First-principles data

C11b Hf2Cu, geometry optimized with r2SCAN
functional: RPA
cohesive energy: 5.45 eV per atom

NaCl-type SrO
functional: LDA
TO phonon at Γ: 216 cm⁻¹
lab value: zone-centre TO phonon = 231 cm⁻¹

CuAl2O4 spinel
functional: r2SCAN+U
remark: in its own antiferromagnetic order
net magnetic moment: 0.00 μB/atom

KTaO3 [Pm-3m], on the r2SCAN structure
functional: G0W0@PBE
calculated least direct gap: 4.40 eV
lab value: smallest direct gap = 4.35 eV (single crystal, spectroscopic ellipsometry)

LaPt [Cmcm]
functional: r2SCAN+D4
volume: 25.1 Å³/atom

YAuGe [P63mc]
functional: HSE06
formation energy: -0.92 eV/atom

Cs2Ba3(P2O7)2 [P212121]
functional: PBEsol
calculated band gap: 4.92 eV

Cu3Mg(OH)6Cl2 [P-3m1]
functional: r2SCAN
spin moment of Cu: 0.70 μB

Ni3(BO3)2 [#58], geometry optimized with r2SCAN
functional: HSE06
remark: on the structure from r²SCAN
electronic permittivity: 3.62

NaCl-type YbSe
functional: vdW-DF3-opt2
calculated band gap: 0.00 eV
lab value: band gap = 1.45 eV (upper end of a quoted experimental range)

CsCl-type LuIr
functional: SCAN
lattice constant a: 3.313 Å
lab value: a = 3.33 Å (CsCl type)

rock salt SrS
functional: MS2
formation energy: -2.31 eV/atom
lab value: formation enthalpy = -110 kcal/mol (298 K)

C14 HfAl2 [#194]
functional: rev-vdW-DF2
lattice constant a: 5.230 Å
lattice constant c: 8.667 Å
lab value: a = 5.244 Å (MgZn2 type (C14))

KAsSe2 [#9]
functional: BLYP
lattice constant a: 8.135 Å
lattice constant b: 11.768 Å
lattice constant c: 13.275 Å
cell angle β: 107.52 degrees

wurtzite BeO
functional: SCAN
isotropic shear modulus: 167 GPa
isotropic Young's modulus: 404 GPa
isotropic Poisson's ratio: 0.205
elastic constant C11: 466 GPa
elastic constant C12: 128 GPa
elastic constant C13: 90.4 GPa
lab value: shear modulus = 143 GPa (ceramic, not fully dense, 2.84 g/cm3, ultrasonic velocity), Young's modulus = 310 GPa (wurtzite, ceramic, 298 K), Poisson's ratio = 0.26 (hexagonal, ceramic, 99.5% pure), C11 = 470 GPa (bromellite), C12 = 127 GPa (bromellite), C13 = 88 GPa (bromellite)

Li3Al2 [#166]
functional: rev-vdW-DF2
formation energy: -0.20 eV/atom

IrAs3 [#204]
functional: revPBE
bulk modulus: 124 GPa
lab value: bulk modulus = 150 GPa (skutterudite)

As2O5 [#19]
functional: vdW-DF3-opt2
formation energy: -1.19 eV/atom
lab value: formation enthalpy = -924.9 kJ/mol

TmAu2 [I4/mmm]
functional: HSE06+D3
lattice constant a: 3.597 Å
lattice constant c: 8.825 Å
lab value: a = 3.644, c = 8.896 Å (diffraction)

GdMnO3 [Pnma]
functional: RPBE
calculated least direct gap: 0.30 eV

LiCa3OsO6 [R-3c]
functional: r2SCAN0
remark: in its own antiferromagnetic order
net magnetic moment: 0.00 μB/atom

brucite Mg(OH)2 [#164]
functional: vdW-DF-cx
elastic constant C33: 66.0 GPa
elastic constant C44: 27.8 GPa
elastic constant C66: 57.5 GPa
lab value: C33 = 46.3 GPa (brucite, trigonal, single crystal, 300 K, Brillouin scattering), C44 = 21.7 GPa (brucite, trigonal, single crystal, 300 K, Brillouin scattering)

AuGa2 [Fm-3m]
functional: PBEsol
elastic constant C33: 103 GPa
elastic constant C44: 25.7 GPa
elastic constant C66: 25.7 GPa

ScSI [#59]
functional: MS2
volume: 31.6 Å³/atom

CsInCl3 [#87]
functional: HSE06+D3
calculated band gap: 2.69 eV
lab value: optical gap = 2.9 eV (charge-ordered distorted double perovskite, 300 K, optical absorbance in diamond anvil cell)

paraelectric SbSI
functional: PBEsol
electronic permittivity: 11.0
lab value: SbSI (phase not stated): electronic permittivity = 10 (along c, 295 K)

Na2Ti6O13 [C2/m], on the r2SCAN structure
functional: GLLB-SC
calculated least direct gap: 5.33 eV
lab value: band gap = 3.5 eV (powder)

ErPdSb [F-43m]
functional: vdW-DF-cx
elastic constant C33: 162 GPa
elastic constant C44: 52.9 GPa
elastic constant C66: 52.9 GPa

BaY2CuO5 [Pnma]
functional: PBE+D3
remark: of the electrons alone, at long wavelengths
refractive index: 2.51
birefringence: 0.469

Lu5Sn3 [#193]
functional: BLYP
volume: 27.6 Å³/atom

LuIr2 [#227]
functional: HSEsol
formation energy: -0.86 eV/atom

LaAl [#63]
functional: r2SCANh
volume: 26.6 Å³/atom